DFT results

| formula | symmetry | system | method | remark | result | measured |
|---|---|---|---|---|---|---|
| Ag3CuIn(100) slab | Pnma | 3.5 Å film | LDA | - | work function 4.6 eV | - |
| Y3AuZn2Al3 | P-62m | - | BEEF-vdW | - | density of states within about 0.4 eV of the Fermi level 0.524 states/eV per atom | - |
| scandium monochloride | R-3m | free-standing 2D crystal, 1 layer | TM | - | density of states within about 0.2 eV of the Fermi level 1.752 states/eV per atom | - |
| In6N3PAs2 | P3m1 | - | LDA | - | density of states within about 0.4 eV of the Fermi level 0.145 states/eV per atom | - |
| calcium metaniobate(010) slab | C2/m | 5.7 Å film | r2SCAN | - | surface energy 1.0 J/m2 | - |
| tetragonal zinc orthotitanate | - | Fe_{Ti} center, 1 in 4 | WC | doubtful | theoretical widest gap near the Fermi level 0.743 eV | undoped Zn2TiO4 (cubic inverse spinel, Fd-3m): optical gap 3.44 eV (direct Tauc plot, phase assigned within multiphase powder, diffuse reflectance Tauc plot) |
| strontium disilicide | P-3m1 | - | LDA | - | volume 22 Å³/atom | SrSi2 (P4332): volume 23.04 Å³/atom (diffraction) |
| Co2Pd3 | R-3m | (10-11) surface, 4.6 Å film | r2SCAN | - | work function 4.8 eV | - |